With r²SCAN, we obtain for RuMgP2 in R3m (P = 4 GPa) a theoretical band gap of 0.00 eV. In the lab, unstrained SiC (3C, zincblende, F-43m) shows a band gap of 2.4 eV (298 K). With r²SCAN, we obtain for 3C-silicon carbide in F-43m (under uniaxial strain of -1% in the [001] direction) a theoretical band gap of 1.58 eV. Experimentally, unstrained Cu2O (Pn-3m) has a band gap of 2.17 eV (0 K, direct). Calculations on cuprite cuprous oxide (under uniaxial strain of +3% in the [111] direction) with r²SCAN yield a theoretical band gap of 0.77 eV. Calculations on titanium orthosilicate (TiSiO4) in P2 (+3.6% biaxial strain parallel to (001)) with r2SCANh yield a theoretical band gap of 4.93 eV. Calculations on CuO in P42/mmc (at 4 GPa) with PBE yield a theoretical band gap of 0.00 eV. With GW (G0W0 from PBE), we obtain for antifluorite lithium sulfide a theoretical band gap of 5.17 eV. With PBEsol, we obtain for HfTiCN in P4/mmm (+2.25% biaxial strain parallel to (001)) a theoretical band gap of 0.00 eV. With HSE06, we obtain for β-sodium disulfide (under uniaxial strain of +1% in the [0001] direction) a theoretical band gap of 2.32 eV. Calculations on Ta3Te4 in P63/m with PBEsol yield a theoretical band gap of 0.00 eV. With GW (G0W0 from PBE), we obtain for ordered Mg0.5Cd0.5Sn0.5Ge0.5O3 in R3 (+3% biaxial strain parallel to (0001)) a theoretical band gap of 2.73 eV. Calculations on ordered Ge1.5Si1.5N4 in R3 (under uniaxial strain of -0.5% in the [0001] direction) with HSE06@PBE yield a theoretical band gap of 4.34 eV. Calculations on ordered Zr0.75Ti0.25Ga0.25Al0.75 in Pm with PBE yield a theoretical band gap of 0.00 eV. With optB88-vdW, we obtain for ordered Hf0.75Ti0.25O2 in P-4m2 a theoretical band gap of 2.31 eV. Calculations on ordered Na0.5Li0.5Ta0.5Nb0.5O3 in R3 (-2.4% biaxial strain parallel to (0001)) with HSE06@PBE yield a theoretical band gap of 5.23 eV. Calculations on ordered In0.5Ga0.5AlO3 in R3 with PBE yield a theoretical band gap of 2.95 eV. With HSE06, we obtain for PtHfSe4 in P2/m a theoretical band gap of 0.52 eV. With HSE03, we obtain for lead zirconate (PbZrO3) in P4mm (in the unit cell of PbTiO3) a theoretical band gap of 2.91 eV. With rev-vdW-DF2, we obtain for Pd5CuP2As2 in Fmm2 a theoretical band gap of 0.00 eV. In experiments on Mg0.25Zn0.75O (alloy, P63mc), the band gap is 3.83 eV (film, optical absorption). With PBEsol, we obtain for ordered Mg0.25Zn0.75O in Amm2 (under uniaxial strain of +1% in the [100] direction) a theoretical band gap of 1.25 eV. Calculations on ordered MoS1.75Se0.25 in Cm (under uniaxial strain of +0.5% in the [010] direction) with PBE+D3(BJ) yield a theoretical band gap of 0.73 eV. With HSE06@PBE, we obtain for ordered Sn0.5Ge0.5C in Cm (under biaxial strain of +1% in the (001) plane, other dimensions fixed) a theoretical band gap of 2.65 eV. In the lab, Al2O3 (α, R-3c) at ambient pressure shows a band gap of 8.8 eV (300 K). With GW (G0W0 from PBE), we obtain for α-Al2O3 in R-3c (at 5 GPa) a theoretical band gap of 9.12 eV. Calculations on ordered Sn0.75Si0.25O2 in Cmmm with HSE06@PBE yield a theoretical band gap of 2.74 eV. Calculations on a 2D slab of As4P3Br3 with HSE06@PBE yield a theoretical band gap of 1.52 eV. Experiment gives unstrained RbF (Fm-3m) a band gap of 10.0 eV (approximate value). With HSE06@PBE, we obtain for B1 rubidium fluoride (-2% biaxial strain parallel to (110)) a theoretical band gap of 7.60 eV. In the lab, unstrained YN (Fm-3m) shows a band gap of 1.5 eV. With GW (G0W0 from PBE), we obtain for rock-salt YN in Fm-3m (+1.6% uniaxial strain along [110], other dimensions held) a theoretical band gap of 0.51 eV. Calculations on SbPF10 in P-1 with PBE0@PBE yield a theoretical band gap of 7.32 eV. With HSE06, we obtain for a 2D slab of InSb3Se2Te4 (in the unit cell of BiSb3Se2Te4) a theoretical band gap of 0.91 eV. In experiments on unstrained ZnGeN2 (Pna21), the band gap is 3.3 eV (approximate value). With PBE+D3(BJ), we obtain for ZnGeN2 in P-6m2 (on the lattice of ZnSiN2) a theoretical band gap of 0.00 eV. With vdW-DF-C09, we obtain for ordered Sn0.5Ge0.5S in Pmn21 a theoretical band gap of 0.52 eV. Calculations on Si2GeO6 in C2 (+1.6% biaxial strain parallel to (010)) with PBE yield a theoretical band gap of 4.47 eV. Calculations on In2AgLiTe4 in I-4 with HSE06@PBE yield a theoretical band gap of 1.59 eV.